compound & space group & case & method & remark & result & measured \\
\hline
orthorhombic GaZn$_3$Cu & Cmcm & - & LDA & - & volume 14 Å³/atom & - \\
rhombohedral SnGe$_5$Si$_8$ & R3m & neutral native Ge interstitial (Ge$_\text{i}$), 42-atom cell, from the pure elements & r²SCAN & - & defect formation energy 3.3 eV & - \\
ZrMnSrN$_3$ & - & (110) thin film, about 9 Å thick (on the ordered crystal's own axes), with Ca for the outermost Sr & PBEsol & - & ionization potential 3.3 eV & - \\
cubic AlMn$_4$Hf & F$\bar{4}$3m & - & PBEsol & - & density of states within about 0.4 eV of the Fermi energy 1.264 states/eV per atom; electron spin polarization in an energy window around E$_F$ 9.87 % & - \\
tetragonal OsThSi$_3$ & I4mm & (100) facet, 12.6 Å film & r²SCAN+rVV10 & - & density of states within about 0.2 eV of the Fermi energy 0.406 states/eV per atom & - \\
monoclinic HgAu$_3$LiHf & Cm & - & PBEsol & - & polycrystalline transverse sound velocity 1.401 km/s; Debye temperature from elastic constants 180.4 K & - \\
monoclinic Sn$_6$NiPd$_3$ & P2$_1$/c & neutral Sn-site vacancy (V$_\text{Sn}$) (next to 1 Ni, 4 Pd and 4 Sn), 40-atom cell, from the pure elements & r²SCAN & - & defect formation energy 1.1 eV & - \\
rhombohedral Cu$_3$IrMg$_2$ & R$\bar{3}$m & neutral Mg on the Ir site (Mg$_\text{Ir}$), 24-atom cell, from the pure elements & LDA & - & defect formation energy 0.9 eV & - \\
CaZn & P63/mmc & Mg substituting for Ca, 6.25% Mg & r²SCAN & - & density of states within about 0.4 eV of the Fermi energy 0.678 states/eV per atom & - \\
rhombohedral In$_2$Cd$_2$O$_5$ & R3m & - & r²SCAN & - & unit cell dimension a 3.543 Å; unit-cell edge length c 36.46 Å & - \\
Mg4ZnSe5 & R3m & (11-20) surface, 4.1 Å film & r²SCAN & - & E$_{vac}$ − E$_{CBM}$ 3.1 eV & - \\
perovskite RhBiO$_3$ & - & (001) facet, 10.6 Å film & r²SCAN & - & theoretical energy gap 0.5 eV & bulk RhBiO3 (Pnma): band gap = 1.3 eV (powder, diffuse reflectance) \\
Ga$_2$Ti & - & (001) thin film, about 12 Å thick, with Al for the outermost Ga & HSE06 & - & theoretical energy gap 0.0 eV & - \\
Zr4TiIn3 & I4/mmm & (100) surface, 10.8 Å film & HSE03 & - & theoretical energy gap 0.0 eV & - \\
cubic InAl$_3$Pt$_4$Ta$_4$ & P$\bar{4}$3m & - & TASK & - & average electron effective mass 0.22 m_0 & - \\
ZnInNO & Pmc21 & - & HSE12s & - & theoretical largest gap near E$_F$ 1.345 eV; theoretical E$_{LUMO}$ − E$_{HOMO}$ 1.345 eV & - \\
Nb4N5 & I4/m & (110) surface, 19.3 Å film & HSE06 & - & density of states within about 0.2 eV of the Fermi energy 0.140 states/eV per atom & - \\
RuFeCoGa & F-43m & Zn substituting for Co, 25% Zn & optPBE-vdW & - & density of states within about 0.4 eV of the Fermi energy 0.574 states/eV per atom; electron spin polarization in an energy window around E$_F$ -12.15 %; net spin magnetic moment per cell 16.87 Bohr magnetons; maximum local spin moment 2.809 Bohr magnetons & - \\
RhCu3Al6 & P3m1 & - & r²SCAN & - & density of states within about 0.2 eV of the Fermi energy 0.163 states/eV per atom & - \\
NaAgC2N2 & R-3m & - & r²SCAN & - & theoretical largest gap near E$_F$ 2.803 eV; theoretical E$_{LUMO}$ − E$_{HOMO}$ 2.803 eV & - \\
NiTe & R3m & sheet, 2 layers & LDA & - & density of states within about 0.2 eV of the Fermi energy 0.786 states/eV per atom & - \\
rhombohedral ordered GaP$_{0.5}$As$_{0.5}$ & R$\bar{3}$m & (11$\bar{2}$0) facet, 9.8 Å film & LDA & - & E$_{vac}$ − E$_{CBM}$ 4.4 eV & - \\
orthorhombic Pt$_2$Pd$_3$Co$_4$Fe & Pmmm & - & r²SCAN & doubtful: it includes the strain energy of another functional's geometry & alloy formation enthalpy from the Pmmm parent compounds FeCo$_4$Pt$_5$ and FeCo$_4$Pd$_5$ -2.092 meV atom⁻¹ & - \\
rhombohedral SnRu$_2$Cr & R$\bar{3}$m & Ga atom occupying a Sn lattice site (Ga$_\text{Sn}$), 1 in 8 & r²SCAN & - & unit cell dimension a 4.360 Å; unit-cell edge length c 10.67 Å; mean distance between the dopant and its 8 nearest neighbours 2.617 Å; ΔV/V (per-atom volumes) -1.265 % & - \\